Calculated properties

Crystal & Symmetry & System & Method & Theoretical Eg [eV] & measured \\
\hline
trigonal BAlN2 & P3m1, #156 & - & HSE06@PBE & 5.53 & - \\
cubic In4ZnCdO8 & F-43m, #216 & - & HSE06@PBE & 2.39 & - \\
hexagonal SnSiO4 & P-6m2, #187 & - & HSE06@PBE & 4.69 & - \\
hexagonal Mo2WTaSe8 & P-6m2, #187 & -0.5% biaxial strain in the (11-20) plane & GFN1-xTB (tight binding) & 0.00 & - \\
Bi2ScAlO6 & P4/mmm & - & DFT-PBE & 0.74 & - \\
trigonal TiSnS2Se2 & P3m1, #156 & - & TPSS & 0.00 & - \\
zinc-blende GaAs & F-43m, #216 & - & revTPSS & 0.66 & band gap = 1.42 eV (zincblende, 298 K) \\
rhombohedral GeTe & - & - & hybrid DFT (HSE06) & 0.80 & band gap = 0.6 eV (distorted rock salt) \\
hexagonal Fe3GeS4O & P-6m2, #187 & +2.4% biaxial strain in the (0001) plane & hybrid DFT (HSE06) & 0.00 & - \\
orthorhombic TaBiF8 & Cmmm, #65 & at 1.5 GPa & vdW-DF-cx & 3.13 & - \\
monoclinic RuPd3Pt2Si3 & Pm, #6 & -1.5% uniaxial strain along [100] & DFT (r2SCAN) & 0.00 & - \\
monoclinic Au3NbLi4O8 & C2/m, #12 & - & hybrid DFT (HSE06) & 0.00 & - \\
monoclinic Zn7MgO8 & Pm, #6 & -1.5% uniaxial strain along [001] & DFT-PBEsol & 0.88 & - \\
monoclinic ZnAg2C4N4S4 & C2/c, #15 & +1.5% uniaxial strain along [100] & HSE06@PBE & 4.32 & - \\
fluorite TiO2 & Fm-3m & - & RPBE & 1.18 & TiO2 (phase not stated): band gap = 3.2 eV (pure) \\
In5Ga3P3Sb5 & Pm & - & DFT (r2SCAN) & 0.00 & - \\
rhombohedral AlInO3 & R3c, #161 & +0.5% biaxial strain in the (10-10) plane & DFT-PBE & 2.25 & - \\
cubic PbHfO3 & Pm-3m & - & HSE06@PBE & 3.53 & PbHfO3 (perovskite, Pbam): band gap = 3.4 eV (optical measurement) \\
monoclinic AlGa3O6 & Cm, #8 & at 5 GPa & HSE06@PBE & 4.40 & Al0.5Ga1.5O3 (alloy, monoclinic beta, C2/m): band gap = 5.15 eV (film, XPS energy loss onset) \\
hexagonal MoW2NbSe8 & P-6m2, #187 & -4.5% biaxial strain in the (0001) plane, other dimensions held & PBE+D3(BJ) & 0.00 & - \\
trigonal Mg2CaSb2 & P-3m1, #164 & -1.2% uniaxial strain along [1-100] & PBE0@PBE & 1.99 & - \\
trigonal MoNbCN & P3m1, #156 & +2% uniaxial strain along [1-100] & DFT-PBEsol & 0.00 & - \\
trigonal GaAl4P7N12 & P3m1, #156 & - & HSE03 & 0.00 & - \\
monoclinic ZnMnS2 & Cm, #8 & -0.75% biaxial strain in the (001) plane & DFT-PBE & 1.37 & - \\